According to r2SCAN+U, the (100) surface of K2MoF5 (space group C2/c) has a VBM depth below vacuum of 4.3 eV.

According to r2SCAN+U, the (011̄2) GaMoF₆ surface (space group R3̄, #148) has a VBM depth below vacuum of 7.9 eV.

According to r2SCAN, the (010) surface of Tl2Cu2ZrTe4 (space group C222) has a VBM depth below vacuum of 4.1 eV.

At the r2SCAN+rVV10 level, the (110) tetragonal rutile SnO₂ surface shows a VBM depth below vacuum of 7.7 eV. In the lab, SnO2 (rutile, P42/mnm) shows an ionisation energy of 8.5 eV.

According to r2SCAN+rVV10, the (110) Na₂ZnSiTe₄ surface (space group I4̄2m, #121) has a VBM depth below vacuum of 4.0 eV.

At the r2SCAN+rVV10 level, the (011) BaAl₂Se₂S₂ surface (space group Cccm, #66) shows a VBM depth below vacuum of 6.3 eV.

At the r2SCAN+rVV10 level, the (010) surface of NaPH2 (space group C2/c) shows a VBM depth below vacuum of 4.5 eV.

According to r2SCAN+rVV10, the (100) surface of Mg3SbN (space group Pm-3m) has a VBM depth below vacuum of 4.8 eV.

At the r2SCAN+rVV10 level, the (100) MgHg₄Te₅ surface (space group I4̄, #82) shows a VBM depth below vacuum of 5.2 eV.

According to r2SCAN, the (102) surface of Ag2SO3 (space group P21/c) has a VBM depth below vacuum of 5.9 eV.

According to r2SCAN, the (310) AgZnGaSe₃ surface (space group C222₁, #20) has a VBM depth below vacuum of 5.8 eV.

At the r2SCAN level, the (100) orthorhombic Y₂W₃O₁₂ surface (space group Pbcn, #60) shows a VBM depth below vacuum of 8.2 eV.

According to r2SCAN, the (001) Cu₂MgSiSe₄ surface (space group I4̄2m, #121) has a VBM depth below vacuum of 5.0 eV.

According to r2SCAN, the (0001) Bi₂Ge₂Se₅ surface (space group P3̄m1, #164) has a VBM depth below vacuum of 5.6 eV.

At the r2SCAN+rVV10 level, the (0001) TiGeO₃ surface (space group R3̄, #148) shows a VBM depth below vacuum of 5.6 eV.

According to r2SCAN+rVV10, the (112̄0) Hg₂TeS surface (space group R3m, #160) has a VBM depth below vacuum of 5.4 eV.

According to r2SCAN, the (010) Cu₂CdSiSe₂S₂ surface (space group Pmn2₁, #31) has a VBM depth below vacuum of 5.1 eV.

At the r2SCAN level, the (116) La₂MoO₆ surface (space group I4₁/acd, #142) shows a VBM depth below vacuum of 6.3 eV.

According to r2SCAN, the (211̄) PbLa₃O₆ surface (space group C2/c, #15) has a VBM depth below vacuum of 4.8 eV.

At the r2SCAN level, the (001) Sr₃Cu₂O₄Cl₂ surface (space group I4/mmm, #139) shows a VBM depth below vacuum of 5.6 eV.

According to r2SCAN, the (0001) LiScS₂ surface (space group R3̄m, #166) has a VBM depth below vacuum of 4.4 eV.

At the r2SCAN level, the (102) MgHgZn₂Se₄ surface (space group I4̄2m, #121) shows a VBM depth below vacuum of 6.0 eV.

According to r2SCAN, the (100) β-Ag₂MoO₄ surface has a VBM depth below vacuum of 6.3 eV.

At the r2SCAN+rVV10 level, the (010) Mg₃ZnO₄ surface (space group Pmn2₁, #31) shows a VBM depth below vacuum of 6.0 eV.

According to r2SCAN, the (100) gamma-Ca₂GeO₄ surface has a VBM depth below vacuum of 4.8 eV.

At the r2SCAN level, the (112) CuAu-ordered GaAlAs₂ surface shows a VBM depth below vacuum of 5.4 eV.

At the r2SCAN level, the (011̄1) trigonal Y₂O₂S surface shows a VBM depth below vacuum of 5.4 eV.

At the r2SCAN+rVV10 level, a (010)-oriented surface of sillimanite (Al₂SiO₅) shows a VBM depth below vacuum of 8.3 eV.

According to r2SCAN, the (0001) Sn₂Sb₂Te₅ surface (space group P3̄m1, #164) has a VBM depth below vacuum of 4.9 eV.

At the r2SCAN level, the (001) surface of InAsSe (space group Pnma) shows a VBM depth below vacuum of 5.5 eV.

According to r2SCAN+rVV10, the (010) Y₂Se₃ surface (space group Fddd, #70) has a VBM depth below vacuum of 5.5 eV.

At the r2SCAN+rVV10 level, the (112̄0) ZnBeS₂ surface (space group R3m, #160) shows a VBM depth below vacuum of 6.3 eV.